## tetragonal Ba2Nb5O9 (P4/mmm, No. 123)
r2SCAN, from the Fermi surface results
⟨ħω_p⟩: 3.05 eV

## tetragonal Ra2HfO4 (I4/mmm, No. 139)
r2SCAN results
theoretical density: 9.33 g cm⁻³
cohesive energy Ec: 6.25 eV/atom

## monoclinic LiCuO2 (C2/m, No. 12), temperature: 300
Boltzmann equation in PET-MAD, on a structure that the potential relaxed and DFT didn't results
κC/(κP + κC) at room temperature (phonon BTE, ML potential): 2.50 %
four-phonon scattering fraction for heat-carrying phonons at room temperature (BTE, MLIP): 15.4 %
MLIP-BTE mean free path Λ50 at 50% thermal conductivity accumulation at room temperature: 12.3 nm
lattice thermal conductivity along the a axis at room temperature from the Boltzmann transport equation with a machine learning interatomic potential: 4.48 W/(m K)
b-axis lattice thermal conductivity at room temperature (machine-learned interatomic potential, phonon BTE): 29.52 W/(m K)
κL along c at room temperature (MLIP-BTE): 5.01 W/(m K)

## tetragonal ZnGaAlGeN4 (I-4, No. 82), temperature: 300
r2SCAN results
lattice thermal conductivity along [001] at room temperature obtained by solving the BTE with r2SCAN force constants: 74.73 W/(m K)

## TaON (Pca21)
r2SCANh results
average volume per atom: 10.3 Å³ per atom
expt.: TaON (P21/c): volume = 10.66 Å³/atom (diffraction)

## trigonal SnGeSi4 (P-3m1, No. 164), temperature: 300
HSE06 results
maximum directional lattice thermal conductivity κ_lat at room temperature (BTE with HSE06 force constants): 49.52 W/(m K)
directionally averaged lattice thermal conductivity κL of the isotopically pure crystal at room temperature from the HSE06 phonon BTE: 42.27 W/(m K)
four-phonon scattering rate normalized to the total rate for heat-carrying phonons at room temperature (BTE at the HSE06 level): 8.1 %
κ-weighted median phonon MFP (HSE06, BTE, 300 K): 124.5 nm
a-axis lattice thermal conductivity at room temperature (BTE, HSE06): 49.52 W/(m K)
κph,b (300 K, HSE06 BTE): 49.52 W/(m K)

## tetragonal Li2PbSiTe4 (I-42m, No. 121)
r2SCAN+rVV10 results
average volume per atom: 28.9 Å³ per atom

## Cd2Te3O8 (C2/c), temperature: 900, bands: hse06, carriers: holes, doping: 19
r2SCAN's bands fitted to HSE06's (with spin-orbit coupling) results
E_CBM − E_VBM of the bands used (HSE06+SOC): 4.69 eV